Computed values

Co3AgCu3 (I4mm) | PBEsol | mean atomic volume: 12 Å^3/atom
C26H34N4 (P-1), under 3 GPa pressure | rVV10 (remark: doubtful: the cell isn't fully relaxed) | mean atomic volume: 7 Å^3/atom; vs measured: C26H34N4 (P-1) at ambient pressure: volume = 8.30 Å³/atom (173 K, diffraction)
C2H8ClNOGe (P-1), under 4.5 GPa pressure | PET-OMat-S+D3(BJ) (machine-learned potential) | mean atomic volume: 9 Å^3/atom
P (Pa-3), under 6 GPa pressure | r2SCAN+D3(BJ) | mean atomic volume: 13 Å^3/atom; vs measured: P (Cmce) at ambient pressure: volume = 19.03 Å³/atom (293 K, diffraction)
V2IrCo (R-3m) | r2SCAN (remark: not the ground state; doubtful) | mean atomic volume: 13 Å^3/atom
Li3BiO4 (P2/c) | PET-OMAD-S (machine-learned potential) | mean atomic volume: 10 Å^3/atom
VNi2Al (P4/mmm), +2% equibiaxial strain in (001) | MS-PBEl | mean atomic volume: 12 Å^3/atom
LiAs3O8 (C2/m) | r2SCAN | mean atomic volume: 12 Å^3/atom
Al4Pb (P-3m1) | PBEsol | mean atomic volume: 20 Å^3/atom
Mo3Al2 (P4/mbm) | SOGGA11 | mean atomic volume: 15 Å^3/atom
TiTaRe3 (Fmm2), -1.2% equibiaxial strain in (001) | r2SCAN | mean atomic volume: 15 Å^3/atom
MgHg2S3 (Cc), -1.2% [010] uniaxial strain | MACE-MPA-0 (machine-learned potential) | mean atomic volume: 26 Å^3/atom
Ag4SeF2 (I4/mmm) | HSE06+D3 | mean atomic volume: 21 Å^3/atom
Sc4SiSe2S (Fmmm) | r2SCAN | mean atomic volume: 20 Å^3/atom
Nb3B4 (Immm), -1% equibiaxial strain in (100) | PBEsol | mean atomic volume: 10 Å^3/atom; vs measured: unstrained Nb3B4 (Immm): volume = 10.97 Å³/atom (diffraction)
Na3Ag3Bi2 (R-3m) | AM05 | mean atomic volume: 26 Å^3/atom
LaOs2Cd2C (P4/mmm) | r2SCAN | mean atomic volume: 18 Å^3/atom
Ga3AlSe3S (P3m1), -1.5% equibiaxial strain in (0001) | PET-MAD-S 1.6+D3(BJ) (machine-learned potential) | mean atomic volume: 23 Å^3/atom
PbZrO3 (Amm2), +1.5% uniaxial strain along [001] | CHGNet 0.3.0+D3(BJ) (machine-learned potential) | mean atomic volume: 15 Å^3/atom; vs measured: unstrained PbZrO3 (Amm2): volume = 14.36 Å³/atom (diffraction)
VAs (I41md) | r2SCAN+rVV10 | mean atomic volume: 15 Å^3/atom
Au5Al (P4/mmm) | PBEsol | mean atomic volume: 17 Å^3/atom
Zr4TiMg5 (P4/mmm) | PET-OMAD-S (machine-learned potential) | mean atomic volume: 21 Å^3/atom
YFeCd5 (P4/mmm) | MACE-MPA-0 (machine-learned potential) (remark: not the ground state) | mean atomic volume: 23 Å^3/atom
Ta2Si (I4/mcm) | r2SCAN+SOC | mean atomic volume: 16 Å^3/atom